| Formula | Symmetry | System | Theory | Remark | Result | measured |
|---|---|---|---|---|---|---|
| Ta3VIr2 | Fmm2 | on the lattice of Ta3VCo2 | DFT-PBEsol | - | average DOS within approximately ±0.2 eV of the Fermi level 0.721 states/eV per atom | - |
| SiSe₂ | P2₁/c | - | HSE06+D3 | - | calculated E_gap 3.45 eV | SiSe2 (phase not stated): band gap 2.4 eV |
| CdBeSe₂ | I-42d | - | SOGGA | - | lowest optical phonon frequency at Γ (imaginary shown as negative) 56.40 1/cm | - |
| ZnNaCs₂F₆ | Fm-3m | +0.5% (111) biaxial strain | PET-OMAD-S (machine-learned potential) | - | strain energy Es 0.161 meV per atom; average in-plane normal stress (+ tensile, − compressive) 0.340 GPa | - |
| Li₄H₁₆Sb₃PC₄O₁₂ | P1 | - | HSE06+D3 | - | calculated minimum direct band gap 5.116 eV | - |
| MoLi₂F₆ | P312 | -1% (0001) biaxial strain | WC | - | average volume per atom 11.1 Å³ per atom | unstrained MoLi2F6 (P42/mnm): volume 11.21 Å³/atom (diffraction) |
| C3H3BrN2O3 | P21/m | - | rVV10 | - | average volume per atom 11.7 Å³ per atom | - |
| HfPbSe₃ | Amm2 | - | DFT-r2SCAN | - | directionally averaged hole effective mass (harmonic mean) 0.512 m_e; median optical transition energy E_med 3.411 eV | - |
| CdRhSr₂N | P4/mmm | - | MS0 | - | average volume per atom 23.1 Å³ per atom | - |
| Sn₃Ga₂Mg₂ | P-1 | with the lattice vectors of In₂Ga₂Sn₃ | DFT-PBEsol | - | average DOS within approximately ±0.2 eV of the Fermi level 0.427 states/eV per atom | - |
| α-PbO2-type SnO₂ | Pbcn | under uniaxial strain of +2.4% in the [001] direction | DFT-PBEsol | - | median optical transition energy E_med 7.937 eV; strain energy Es 4.400 meV per atom; tension-positive uniaxial stress 5.112 GPa | - |
| Al₂GaScO₆ | P-3m1 | - | DFT-PBEsol | without LO-TO splitting | highest optical phonon frequency at Γ 753 1/cm | - |
| Rh2Pd3 | R-3m | -0.8% uniaxial strain along [1-100] | DFT-r2SCAN | - | lattice parameter a 2.726 angstrom; lattice parameter c 33.48 angstrom; crystallographic density Dx 12.07 g cm⁻³; ⟨dNN⟩ 2.686 angstrom; minimum first-shell coordination distance d_min of Pd 2.726 angstrom; longest Pd–neighbour distance in the first coordination sphere 2.789 angstrom | - |
| MgCoGe | P4/nmm | - | DFT-r2SCAN | - | average DOS within approximately ±0.2 eV of the Fermi level 0.492 states/eV per atom | - |
| NbRu5NiAl5 | I-4m2 | - | DFT-r2SCAN | - | bulk modulus K 219 GPa | - |
| A15 IrNb₃ | - | +2.4% biaxial (111) strain at constant perpendicular cell length | DFT-r2SCAN | - | average DOS within approximately ±0.2 eV of the Fermi level 0.590 states/eV per atom; strain energy Es 28.64 meV per atom; average in-plane normal stress (+ tensile, − compressive) 11.20 GPa | - |
| wurtzite HgS | P63mc | - | WC | - | calculated E_gap 0.00 eV | HgS (α, P3121): band gap 2.03 eV (direct) |
| V₂NiSi₂ | P4/mbm | - | SevenNet-0 (machine-learned potential) | without LO-TO splitting | highest optical phonon frequency at Γ 437 1/cm | - |
| Cd₃MgTe₄ | P-4m2 | - | PET-OMat-S (machine-learned potential) | - | average volume per atom 35.9 Å³ per atom | - |
| RhCaF₆ | R-3 | - | DFT-PBEsol | doubtful | average volume per atom 15.4 Å³ per atom | - |
| ZnPdSc₂ | Fm-3m | - | DFT (LDA) | - | average DOS within approximately ±0.2 eV of the Fermi level 0.634 states/eV per atom; average Fermi velocity 4.356 10⁵ m/s | - |
| GaZn₂Pd₄Mg | Cmmm | - | DFT-r2SCAN | - | crystallographic density Dx 9.345 g cm⁻³; ⟨dNN⟩ 2.650 angstrom; lattice parameter a 5.798 angstrom; cell parameter along the b axis 17.46 angstrom; lattice parameter c 6.850 angstrom | - |
| InCoTiZr | P4mm | - | DFT (LDA) | - | formation energy -0.33 eV/atom | - |
| Pb3MgSe4 | R-3m | +1.5% uniaxial strain along [1-100] | GFN1-xTB (tight binding) | - | average volume per atom 24.6 Å³ per atom | - |